When the (11-20) surface of Zr3N4 (space group R-3m) (5.1 Å film) is calculated with DFT (r2SCAN), the ionization potential is 3.2 eV.
When AlBNP (space group P3m1) is calculated with MACE-MPA-0 (machine-learned potential), the average volume per atom is 12 Å³/atom.
When a (100)-oriented BaInP surface (space group P4/nmm) (film 11.3 angstroms in thickness) is calculated with hybrid DFT (HSE06), the theoretical band gap is 0.0 eV.
When Nb4GaC2P (space group P-6m2) is calculated with PET-OMAD-S (machine-learned potential), the isotropic shear modulus μ (Hill approximation) is 106.5 GPa, the VRH-averaged elastic modulus E is 267.9 GPa, the stiffness matrix element C11 is 301.3 GPa, the stiffness matrix element C12 is 97.20 GPa, the stiffness matrix element C13 is 147.3 GPa and the stiffness matrix element C33 is 278.0 GPa.
When SnS (orthorhombic, Pnma) is measured, the smallest direct gap is 1.3 eV. When SnS (space group P212121) is calculated with hybrid DFT (HSE06), the theoretical minimum direct band gap is 1.741 eV.
We ran DFT (r2SCAN) on the (11-20) surface of LaPdGaAl (space group R3m) (6.4 Å film) and found that its DOS within ~0.2 eV of EF is 0.819 states/eV per atom.
When a neutral Sc vacancy in Sc2InAlN4 (space group P4/mmm) (32-atom cell) is calculated with r²SCAN+rVV10 (remark: doubtful: the moment doesn't fit the electron count, so bands are partly filled on this k-mesh), the total spin moment per cell is 1.72 μ_B and the largest local spin magnetic moment μ_spin is 0.566 μ_B.
We ran HSE06+D3 on a sheet of Bi2Te3 (space group R3m) (3 layers) and found that its cleavage energy Ecl is 0.2 J/m2.
We ran DFT (r2SCAN) on Sc4AsP2S (space group Cmmm) and found that its length of lattice vector a is 7.540 Å, its unit cell dimension b is 10.65 Å, its lattice parameter c is 3.771 Å, its ρ is 3.824 g/cm3, its avg. NN distance rNN is 2.662 Å and its mean bond length at the As site for 6-fold coordination is 2.669 Å.
As measured, AgF2 (alpha-AgF2, Pbca) has a band gap of 2.2 eV (ceramic, spectroscopic ellipsometry). When AgF2 (space group I4/mcm) is calculated with MS0, the theoretical band gap is 0.3 eV.
When Rb6TeSe5 (space group P31m) is calculated with vdW-DF2, the theoretical band gap is 0.5 eV.
We ran DFT (r2SCAN) on substitutional B on the C site (BC) (site 2 of 2) in Hf8C3N2 (space group C2/m) (1-in-6 replacement) and found that its length of lattice vector a is 11.26 Å, its unit cell dimension b is 6.503 Å, its lattice parameter c is 5.655 Å, its avg. dopant–NN distance (6 neighbors) is 2.287 Å and its per-atom volume change ΔV/V0 is 0.906 %.
We ran DFT (r2SCAN) on substitutional Zr on the In site (ZrIn) in chalcopyrite AgInS2 (space group I-42d) (1-in-8 replacement) (remark: doubtful: the moment doesn't fit the electron count, so bands are partly filled on this k-mesh) and found that its total spin moment per cell is 0.778 μ_B and its largest local spin magnetic moment μ_spin is 0.343 μ_B.
We ran HSE12 on Hf substituting for Ta in TaRhAl2 (space group P4/mmm) (1 in 8) and found that its DOS within ~0.4 eV of EF is 0.213 states/eV per atom.
We ran DFT (LDA) on a nanosheet of ReSTe (space group P-1) (1L) and found that its conduction band minimum below the vacuum level is 4.2 eV.
When a neutral Ga interstitial in ZnGa2SSe3 (space group P1) (35-atom cell) is calculated with DFT (r2SCAN), the largest displacement of a host atom is 2.352 Å.
We ran DFT (r2SCAN) on a neutral missing W atom (VW) (site 5 of 6) in HfTiW14 (space group Cmmm) (calculated in a cell of 32 atoms) and found that its DOS within ~0.4 eV of EF is 0.568 states/eV per atom.
When substitutional Rh on the Ir site (RhIr) in Mg4IrZn (space group I4/m) (1-in-10 replacement) is calculated with hybrid DFT (HSE06), the DOS within ~0.4 eV of EF is 0.369 states/eV per atom.
We ran r²SCAN+SOC on a neutral missing Nb atom (VNb) (site 3 of 3) in ZrNb5N6 (space group P-6m2) (48-site supercell, all Δμ = 0 relative to the elemental phases) (remark: doubtful: it includes the strain energy of another functional's geometry) and found that its E_form is 2.6 eV.
We ran DFT (PBEsol) on Ag4SiGeTe6 (space group Cm) and found that its ΔHf is 0.0 eV/atom.
When Ti2NbIn (space group Cmcm) is calculated with DFT (PBEsol), the B0 is 129 GPa.
We ran DFT (r2SCAN) on K incorporated on the Ti sublattice in γ-titanium aluminide (1 out of 16) and found that its DOS within ~0.4 eV of EF is 0.815 states/eV per atom.
When a neutral missing Ni atom (VNi) in NiAg2CuO4 (space group P2/m) (calculated in a cell of 32 atoms) is calculated with DFT (r2SCAN), the average nearest-neighbor outward relaxation at the defect site is 0.208 Å and the largest displacement of a host atom is 0.247 Å.
We ran DFT (PBEsol) on a neutral Zr vacancy (15-fold site) in Zr3Pd2Zn7 (space group C2/m) (36-atom cell, from the pure elements) and found that its E_form is 1.6 eV.
We ran PET-OMat-S (machine-learned potential) on a (001)-oriented LiFeSn2O6 surface (space group C2/c) (film 5.5 angstroms in thickness) (remark: not the ground state) and found that its surface energy γ is 1.0 J/m2.
When a (11-20)-oriented RuCo2Ag surface (space group P3m1) (film 7.9 angstroms in thickness) is calculated with hybrid DFT (HSE06), the net spin moment is 1.3 μB per atom.
When substitutional Br on the Se site (BrSe) (site 2 of 3) in Rb2Sb2SSe3 (space group P1) (1-in-12 replacement) is calculated with r²SCAN+D3(BJ) (remark: doubtful: it includes the strain energy of another functional's geometry), the substitution energy E_sub is -0.5 eV.
When a (100) film of Ca4GeS5 (about 9 Å thick (on the ordered crystal's own axes), with Cd for the outermost Ca) is calculated with AM05, the theoretical band gap is 1.3 eV.
We ran DFT (r2SCAN) on BeAg2SnTe4 (space group I-4) and found that its me* is 0.23 m_0.
When substitutional Hg on the Cu site (HgCu) (site 1 of 2) in Cu3AsS4 (space group I-42m) (1-in-15 replacement) is calculated with PBEsol+D3 (remark: doubtful: it includes the strain energy of another functional's geometry), the substitution energy E_sub is 0.8 eV.
When a neutral missing Ba atom (VBa) in BaCaCdSb2 (space group Cmc21) (30-site supercell, all Δμ = 0 relative to the elemental phases) is calculated with hybrid DFT (HSE06) (remark: doubtful: it includes the strain energy of another functional's geometry), the E_form is 4.4 eV.
We ran DFT (r2SCAN) on a (001)-oriented Ni8InSn2 surface (space group Immm) (film 5.5 angstroms in thickness) and found that its vacuum work function is 4.7 eV.